{"formula": "Mn2B (dimanganese boride)", "sg": "I4/mcm", "xc": "LDA", "density of states within about 0.2 eV of the Fermi level [states/eV per atom]": 0.780}
{"formula": "cubic perovskite strontium hafnium oxide", "measured": "SrHfO3 (orthorhombic perovskite, Pnma): shear modulus = 87.9 GPa (ceramic, 298 K, 91% dense, ultrasonic pulse-echo), Young's modulus = 220 GPa (ceramic, 298 K, 91% dense, ultrasonic pulse-echo)", "xc": "PET-MAD-S 1.6+D3(BJ) (machine-learned potential)", "shear modulus (Hill average) [GPa]": 108.2, "Young's modulus (Hill average) [GPa]": 267.7, "elastic constant C11 [GPa]": 371.5, "elastic constant C12 [GPa]": 68.70, "elastic constant C44 [GPa]": 86.17, "Poisson's ratio (Hill average)": 0.237}
{"formula": "cubic zinc monosulfide", "measured": "electronic permittivity = 5.07 (zincblende), refractive index = 2.37 (at 589 nm); ZnS (wurtzite, P63mc): size of the birefringence = 0.004 (single crystal, at 1400 nm)", "xc": "PBE", "mean electronic relative permittivity": 5.922, "long-wavelength refractive index (mean over directions)": 2.434, "birefringence (extraordinary less ordinary index)": 0.000}
{"formula": "ordered Tl3Si0.5Ge0.5F7", "sg": "Cmmm", "case": "external pressure of 3 GPa", "xc": "PBEsol", "volume [Å³ per atom]": 15.5}
{"formula": "AgCu2Sn", "sg": "Pmn21", "case": "-0.5% biaxial strain in the (001) plane", "xc": "PBEsol", "density of states within about 0.2 eV of the Fermi level [states/eV per atom]": 0.285, "mean in-plane stress, positive in tension [GPa]": -0.771}
{"formula": "δ1-molybdenum mononitride", "case": "+3% equibiaxial strain in (0001)", "xc": "PET-OMat-S (machine-learned potential)", "lowest optical phonon at the zone centre (negative if imaginary) [cm⁻¹]": 375.2}
{"formula": "ordered Hf0.25Ti0.75O2", "sg": "I-42m", "xc": "PBEsol", "formation energy [eV per atom]": -3.21}
{"formula": "CdZnSe2", "sg": "R3m", "xc": "PBE", "formation energy [eV per atom]": -0.65}
{"formula": "BaPbZr2O6", "sg": "Fm-3m", "xc": "r2SCAN", "density [g/cm³]": 7.069, "mean distance to the nearest neighbour [Å]": 2.265, "lattice constant a [Å]": 8.365, "mean distance from the Pb site to its 12 nearest neighbours [Å]": 2.958}
{"formula": "MnTiCl6", "case": "nanosheet, ε_biax = +2.4% in plane", "xc": "r2SCAN", "largest spin moment on one atom [μB]": 4.465}
{"formula": "Ni3Sn2Bi2", "sg": "C2/m", "case": "-2% equibiaxial strain in (010)", "xc": "PBEsol", "lattice constant a [Å]": 12.15, "lattice constant b [Å]": 4.169, "lattice constant c [Å]": 5.343, "density [g/cm³]": 10.64, "mean distance to the nearest neighbour [Å]": 2.617, "shortest distance from Bi to its first shell of neighbours [Å]": 2.559}
{"formula": "CsMn2P2", "sg": "I4/mmm", "xc": "PBE", "remark": "doubtful: it includes the strain energy of another functional's geometry", "formation energy [eV per atom]": -0.48}
{"formula": "TiS2 (titanium disulphide)", "case": "nanosheet", "xc": "PW91", "ionization energy [eV]": 5.83}
{"formula": "cubic perovskite strontium zirconium trioxide", "xc": "B3LYP", "calculated smallest direct gap [eV]": 5.598}
{"formula": "AlTaO4", "sg": "I41md", "xc": "PBE", "remark": "doubtful: it includes the strain energy of another functional's geometry", "formation energy [eV per atom]": -2.84}
{"formula": "BaSrHfSnO6", "sg": "Pmmm", "xc": "r2SCAN", "remark": "doubtful", "hole mass (harmonic mean over directions) [m_e]": 1.199}